Computed values

Lu2(CN2)3 [R32]; DFT-r2SCAN; bulk modulus K: 89 GPa
lanthanum iron oxide La3FeO5 [C2/m]; r²SCAN+U; volume: 17.5 A^3/atom
NdMg5PdPt2 [Amm2]; DFT-r2SCAN; ρ: 7.09 g/cm^3; density of states at the Fermi level: 0.447 per eV per atom
intermetallic LuRu2 [Fd-3m]; DFT-r2SCAN; ρ: 12.27 g/cm^3; energy above the lowest-energy combination of other phases: 38 meV atom⁻¹; cohesive energy of the solid: 6.00 eV per atom; density of states at the Fermi level: 0.84 per eV per atom
CaTi(BO3)2 [R-3]; DFT-r2SCAN; formation energy per atom: -3.04 eV per atom
Dy2O2S [P-3m1]; r²SCAN+rVV10; volume: 16.2 A^3/atom
tantalum tungsten platinum selenide Ta11W3Pt2Se2 [P4mm]; r²SCAN+rVV10; volume: 17.5 A^3/atom
iron gallium telluride Fe3GaTe2 [P63/mmc]; DFT-r2SCAN; maximum local moment m_max: 2.84 Bohr magnetons; magnetisation μ_0M: 0.69 T; spin polarization ratio at the Fermi energy (absolute value): 13 %; ferromagnetic stabilization energy relative to the lowest competing magnetic order: 4 meV per magnetic atom [expt.: ordered moment 1.68 μB (hexagonal layered van der Waals, for Fe, 3 K, vibrating sample magnetometry), saturation moment per atom 0.8403 μB (single crystal, 3 K, vibrating sample magnetometry)]
CuBS2 [I-42d]; an optimally tuned hybrid (PBE-based); optimally tuned α_SR: 24.6 %; Wannier spread Ω of the orbital used for tuning: 3.57 Å²
chromium titanium oxide Cr2TiO5 [C2/c]; r²SCAN+U; maximum local moment m_max: 2.36 Bohr magnetons; magnetisation μ_0M: 0.00 T; ferromagnetic stabilization energy relative to the lowest competing magnetic order: -23 meV per magnetic atom
SbSeOF7 [P21/m]; r²SCAN+D4; magnetic moment: 0.00 μB per atom
LiFe(AsO4)F [P-1]; r²SCAN+U; magnetic moment: 0.00 μB per atom
thorium aluminum silicide ThAlSi [P-6m2]; DFT-r2SCAN; bulk modulus K: 104 GPa
lithium manganese oxide Li4Mn3O8 [F222]; DFT-r2SCAN; formation energy per atom: -2.14 eV per atom
cerium yttrium neptunium oxide CeYNp2O6 [Pm]; DFT-r2SCAN; magnetic moment: 0.90 μB per atom
KVO(PO4) [Pna21]; r²SCAN+U; theoretical VBM–CBM gap: 1.28 eV